Crystal	Space group	experiment	Functional	Remark	Result
Ge1 P8 Si5	R-3m	-	r2SCAN	-	computed band gap 0.00 eV
Lu2 S1 Te1	R-3m	-	HSE06	-	lowest optical phonon at the zone centre (negative if imaginary) 101.5 cm⁻¹
Ir1 K1 Se2	P-3m1	-	SevenNet-l3i5 (machine-learned potential)	-	formation energy -0.59 eV/atom
Sn4SeS5	Pm	-	rVV10	-	density of states within about 0.4 eV of the Fermi level 0.434 states/eV per atom; highest zone-centre vibration of the computed cell 258.3 cm⁻¹; energy of mixing from Sn2Se3 and Sn2S3 in the R-3m structure -1.267 meV/atom
Li2Ca2SbBi	P-6m2	-	SevenNet-l3i5 (machine-learned potential)	-	formation energy -0.84 eV/atom
Ca4ZnSe5	I-4m2	-	SevenNet-l3i5 (machine-learned potential)	-	formation energy -1.52 eV/atom
corundum-type In2S3	-	volume = 21.83 Å³/atom (diffraction)	PET-OMat-S+D3(BJ) (machine-learned potential)	-	volume 22.2 Å³/atom
F6 Na1 Sc1 Sr1	P312	-	optB88-vdW	-	volume 15.7 Å³/atom
AgBr3	R-3m	-	HSE06	-	volume 32.8 Å³/atom
F6 Hf1 Hg1	R-3	-	PET-MAD-S 1.6 (machine-learned potential)	doubtful: it relaxed to a cell whose proportions differ from the given one's by over 8%	elastic constant C44 14.62 GPa; Poisson's ratio (Hill average) 0.191; longitudinal speed of sound in a polycrystal 1.914 km/s; transverse speed of sound in a polycrystal 1.182 km/s; elastic Debye temperature 153.2 K
YAgOSe	P4/nmm	-	MACE-MPA-0 (machine-learned potential)	without LO-TO splitting	highest zone-center phonon frequency 433 cm-1
Hf1 O2	C2/m	Hf1 O2 (phase not stated): density = 10.2 g/cm³	r2SCAN	-	density 8.033 g/cm³; mean distance to the nearest neighbour 2.048 Å; lattice constant c 5.678 Å; β of the conventional cell 121.3 °; mean distance from the Hf site to its 6 nearest neighbours 2.089 Å